Crystal	Symmetry	Functional	Remark	Formation energy [eV atom⁻¹]	measured
RbHgAlF₆	P312	r²SCAN+rVV10	-	-2.96	-
AuSn₂	R-3m	HSE06 hybrid DFT	doubtful: it includes the strain energy of another functional's geometry	-0.05	AuSn2 (Pbca): formation enthalpy = -42.5 kJ/mol (by solution calorimetry)
ordered HgS₀.₈Se₀.₂	Cm	WC	doubtful: it includes the strain energy of another functional's geometry	-0.27	-
ordered Pt₃In₀.₅Al₀.₅	P4/mmm	r²SCAN+rVV10	doubtful: it includes the strain energy of another functional's geometry	-0.58	-
MgZnSi₂N₄	I-4	r2SCAN meta-GGA	-	-1.20	-
ordered W₂.₅Mo₀.₅Si	P-4m2	optB86b-vdW	doubtful: it includes the strain energy of another functional's geometry	-0.08	-
Sc₂Ga₂AlN₅	R3m	DFT (PBEsol)	-	-1.11	-
Ti₂VZn	P4/mmm	rSCAN	doubtful: it includes the strain energy of another functional's geometry	-0.09	-
TaSi₃C₄	R3m	MACE-MPA-0 (machine-learned potential)	-	-0.11	-
LaNi₃Cu₂	Cmmm	r²SCAN+rVV10	-	-0.21	LaNi3Cu2 (P6/mmm): formation enthalpy = -128.3 kJ/mol (298 K)
LiSb₃O₄Br₂	Amm2	r2SCAN meta-GGA	-	-1.42	-
LaTiO	P4/nmm	BLYP	doubtful	-1.88	-
ZrTiV₂Si₂	P4mm	r2SCAN meta-GGA	-	-0.75	-
K₄CaSnSe₂Te₂	Pm	r2SCAN meta-GGA	-	-1.19	-
RbMg₃ZnPAs₂	Pmm2	optB88-vdW	-	-0.67	-
Ti₂PtPdIn₂	P-6m2	MACE-MPA-0 (machine-learned potential)	-	-0.48	-